At the anisotropic Eliashberg theory in PBEsol level, Sc8C2N3 (space group C2/m) shows a superconducting transition temperature from anisotropic Eliashberg theory of 3.6 K.
At the anisotropic Eliashberg theory in PBEsol level, Tl2AuLa (space group I4/mmm) shows a superconducting transition temperature from anisotropic Eliashberg theory of 2.4 K.
At the anisotropic Eliashberg theory in PBEsol level, Zr2CN (space group R-3m) shows a superconducting transition temperature from anisotropic Eliashberg theory of 1.5 K.
According to anisotropic Eliashberg theory in PBEsol, Y6Ag2In (space group Immm) has a superconducting transition temperature from anisotropic Eliashberg theory of 0.6 K.
As measured, Pt3LaSi (P4mm) has a superconducting temperature of 0.6 K. According to anisotropic Eliashberg theory in PBEsol, Pt3LaSi (space group P4mm) has a superconducting transition temperature from anisotropic Eliashberg theory of 1.2 K.
At the anisotropic Eliashberg theory in PBEsol level, In2Ni3S2 shandite shows a superconducting transition temperature from anisotropic Eliashberg theory of 0.0 K.
At the anisotropic Eliashberg theory in PBEsol level, PtGe2 (space group Pnnm) shows a superconducting transition temperature from anisotropic Eliashberg theory of 0.3 K.
According to anisotropic Eliashberg theory in PBEsol, Sr3Cu2Si3 (space group Amm2) has a superconducting transition temperature from anisotropic Eliashberg theory of 2.0 K.
At the anisotropic Eliashberg theory in PBEsol level, orthorhombic PdGe shows a superconducting transition temperature from anisotropic Eliashberg theory of 0.0 K.
At the anisotropic Eliashberg theory in PBEsol level, Nb3Ba2KO9 (space group P-3m1) shows a superconducting transition temperature from anisotropic Eliashberg theory of 0.0 K.
At the anisotropic Eliashberg theory in PBEsol level, Lu5SbTe5 (space group C2/m) shows a superconducting transition temperature from anisotropic Eliashberg theory of 0.0 K.
According to anisotropic Eliashberg theory in PBEsol, In2Au4Na (space group I4/mcm) has a superconducting transition temperature from anisotropic Eliashberg theory of 0.2 K.
According to anisotropic Eliashberg theory in PBEsol, Rh3Ca2Ge (space group R-3m) has a superconducting transition temperature from anisotropic Eliashberg theory of 0.1 K.
At the anisotropic Eliashberg theory in PBEsol level, AlLaGe2 (space group P-3m1) shows a superconducting transition temperature from anisotropic Eliashberg theory of 3.2 K.
According to anisotropic Eliashberg theory in PBEsol, MgSc3N (space group Pm-3m) has a superconducting transition temperature from anisotropic Eliashberg theory of 1.7 K.
At the anisotropic Eliashberg theory in PBEsol level, PdRhLaGe2 (space group P4/nmm) shows a superconducting transition temperature from anisotropic Eliashberg theory of 3.3 K.
According to anisotropic Eliashberg theory in PBEsol, skutterudite NiP3 has a superconducting transition temperature from anisotropic Eliashberg theory of 1.7 K.
According to anisotropic Eliashberg theory in PBEsol, HfScN2 (space group R-3m) has a superconducting transition temperature from anisotropic Eliashberg theory of 0.9 K.
At the anisotropic Eliashberg theory in PBEsol level, Y2NiGaGe5 (space group Amm2) shows a superconducting transition temperature from anisotropic Eliashberg theory of 1.2 K.
According to anisotropic Eliashberg theory in PBEsol, TaGe (space group P213) has a superconducting transition temperature from anisotropic Eliashberg theory of 0.0 K.
According to anisotropic Eliashberg theory in PBEsol, RuTcZrSc (space group F-43m) has a superconducting transition temperature from anisotropic Eliashberg theory of 3.4 K.
According to anisotropic Eliashberg theory in PBEsol, In5AuBa2 (space group Amm2) has a superconducting transition temperature from anisotropic Eliashberg theory of 0.4 K.
At the anisotropic Eliashberg theory in PBEsol level, Th3C2O (space group Immm) shows a superconducting transition temperature from anisotropic Eliashberg theory of 2.2 K.
According to anisotropic Eliashberg theory in PBEsol, ThGeSe (space group I4/mmm) has a superconducting transition temperature from anisotropic Eliashberg theory of 1.4 K.
According to anisotropic Eliashberg theory in PBEsol, GaV6C4 (space group Cmcm) has a superconducting transition temperature from anisotropic Eliashberg theory of 0.0 K.
Measurements on TaC (Fm-3m) find a superconducting temperature of 9.7 K. According to anisotropic Eliashberg theory in PBEsol, rock-salt TaC (space group Fm-3m) has a superconducting transition temperature from anisotropic Eliashberg theory of 7.6 K.
At the anisotropic Eliashberg theory in PBEsol level, Zn3NiY3Ge2 (space group P-62m) shows a superconducting transition temperature from anisotropic Eliashberg theory of 0.0 K.
According to anisotropic Eliashberg theory in PBEsol, Sn3LiSe4 (space group I4/mmm) has a superconducting transition temperature from anisotropic Eliashberg theory of 5.6 K.
When NbSi2 (P6222) is measured, the superconducting temperature is 0.13 K. At the anisotropic Eliashberg theory in PBEsol level, C40 NbSi2 shows a superconducting transition temperature from anisotropic Eliashberg theory of 0.2 K.
At the anisotropic Eliashberg theory in PBEsol level, Sr10Sb4O3 (space group I4/mmm) shows a superconducting transition temperature from anisotropic Eliashberg theory of 0.2 K.
According to anisotropic Eliashberg theory in PBEsol, CuPd3Sc4 (space group P4/mmm) has a superconducting transition temperature from anisotropic Eliashberg theory of 0.4 K.